Computed values

| Formula | Symmetry | Method | Remark | Compression modulus [GPa] | observed |
|---|---|---|---|---|---|
| BaSrMgP2 | Cmc21 | PBE0 | - | 44 | - |
| MgHg3SeTe3 | Amm2 | DFT (PBEsol) | - | 42 | - |
| Tl4H4TeSe3 | P1 | SevenNet-l3i5+D3(BJ) (machine-learned potential) | doubtful | 20 | - |
| P-Ti3AlC | - | DFT (PBEsol) | - | 164 | bulk modulus = 140.4 GPa (powder) |
| Sb4Te4SeS | P2/m | MACE-MPA-0+D3(BJ) (machine-learned potential) | - | 32 | - |
| Ag2CdSiSe3Te | Cm | SOGGA | - | 50 | - |
| BaPtSnGe2 | I4mm | DFT (PBEsol) | - | 82 | - |
| SrZrPbO5 | P-1 | DFT (PBEsol) | - | 74 | - |
| Zr4Ta4CuAu3 | I4mm | EAM (force field) | doubtful: it relaxed to a cell whose proportions differ from the given one's by over 8% | 142 | - |
| GaAlPSb | P2221 | PBEsol+D3(BJ)+SOC | - | 71 | - |
| Ti3GaN | P4/mbm | DFT (r2SCAN) | - | 175 | - |
| rocksalt strontium monoxide | - | DFT-LDA | - | 105 | bulk modulus = 91.2 GPa (adiabatic) |
| W3Ge4Si2 | C222 | PET-MAD-S 1.6 (machine-learned potential) | - | 187 | - |
| BaMgAg2Si | I-4m2 | DFT (PBEsol) | - | 56 | - |
| SiGeC2 | P-4m2 | PET-OMAD-S (machine-learned potential) | - | 195 | - |
| TiMo3CN3 | P3m1 | SevenNet-l3i5 (machine-learned potential) | - | 302 | - |
| Ga2InN2Sb | Cm | DFT (r2SCAN) | - | 101 | - |
| Cd3SnSe4 | Pm-3m | DFT (PBEsol) | - | 68 | - |
| CaFeOS | P21 | PET-OMat-S+D3(BJ) (machine-learned potential) | - | 71 | - |
| CsKRb3F5 | Cm | PET-MAD-S 1.6+D3(BJ) (machine-learned potential) | - | 32 | - |
| Cd3Zn2Te5 | I-4m2 | PET-OMat-S (machine-learned potential) | - | 37 | - |
| BaSnF4 (barium tin tetrafluoride) | Amm2 | PET-MAD-S 1.6 (machine-learned potential) | - | 44 | - |
| MgSiO3 (magnesium metasilicate) | C2/m | rigid-ion Morse (force field) | - | 145 | MgSiO3 (orthorhombic perovskite, Pnma): bulk modulus = 245 GPa (Brillouin spectroscopy) |
| RuCo4Al5 | P4/mmm | DFT (PBEsol) | - | 198 | - |